monoclinic BiSb3Se2Te4 in Cm, neutral Te(i), simulation box of 30 atoms by LAK => theoretical maximum gap around the Fermi energy 0.317 eV, theoretical highest occupied to lowest unoccupied eigenvalue gap 0.317 eV
trigonal SnZrS4 in P3m1 by HSE06 => theoretical maximum gap around the Fermi energy 1.722 eV, theoretical highest occupied to lowest unoccupied eigenvalue gap 1.722 eV
tetragonal GaIn2P3 in I-4m2, Mg(Ga), at a (001) biaxial strain of -1% (ordered structure's axes), site fraction 1/5 by r2SCAN => theoretical maximum gap around the Fermi energy 1.513 eV, theoretical highest occupied to lowest unoccupied eigenvalue gap 0.000 eV
trigonal Zn2MgS3 in P3m1, neutral Zn(Mg), simulation box of 24 atoms by PBE => theoretical maximum gap around the Fermi energy 2.258 eV, theoretical highest occupied to lowest unoccupied eigenvalue gap 2.258 eV
monoclinic HfSiO4 (hafnium silicate) in P2_1, Fe(Si) (site 1 of 2), 1 out of 4 by HSE06 (remark: doubtful) => theoretical maximum gap around the Fermi energy 2.764 eV; vs lab value: undoped HfSiO4 (amorphous): band gap = 6.0 eV
monoclinic GeSi2N4 in P2_1/m, neutral N(i), simulation box of 28 atoms by AM05 => theoretical maximum gap around the Fermi energy 2.052 eV, theoretical highest occupied to lowest unoccupied eigenvalue gap 0.804 eV
BaH2 in Pnma, La substituting for Ba, 1 in 8 by r2SCAN => theoretical maximum gap around the Fermi energy 3.102 eV, theoretical highest occupied to lowest unoccupied eigenvalue gap 0.000 eV
monoclinic ordered InAl0.5Ga0.5O3 in Cm, neutral Ga(In) (site 1 of 2), simulation box of 30 atoms by PBE => theoretical maximum gap around the Fermi energy 2.047 eV, theoretical highest occupied to lowest unoccupied eigenvalue gap 2.047 eV
trigonal ordered W0.5Mo0.5S1.5Te0.5 in P3m1 by LAK => theoretical maximum gap around the Fermi energy 0.239 eV, theoretical highest occupied to lowest unoccupied eigenvalue gap 0.239 eV
triclinic ordered Si0.5Ge0.5 in P1 by PBE0@PBE => theoretical maximum gap around the Fermi energy 1.734 eV, theoretical highest occupied to lowest unoccupied eigenvalue gap 1.734 eV; vs lab value: Si0.5Ge0.5 (alloy, amorphous): optical gap = 1.43 eV (film, hydrogenated a-Si,Ge:H, about 50 at.% Ge, magnetron sputtered, Tauc plot)
orthorhombic Ta2O5 (tantala) in Pbam, W(Ta), 1 out of 8 by AM05 => theoretical maximum gap around the Fermi energy 2.821 eV, theoretical highest occupied to lowest unoccupied eigenvalue gap 0.000 eV; vs lab value: undoped Ta2O5 (Amm2): band gap = 4.0 eV (powder, diffuse reflectance)
Sc2AlN3 in Immm, Ge substituting for Al, under -1.5% of biaxial strain in the (001) plane ({110} on the underlying cubic axes), 1 in 5 by AM05 (remark: doubtful) => theoretical maximum gap around the Fermi energy 0.369 eV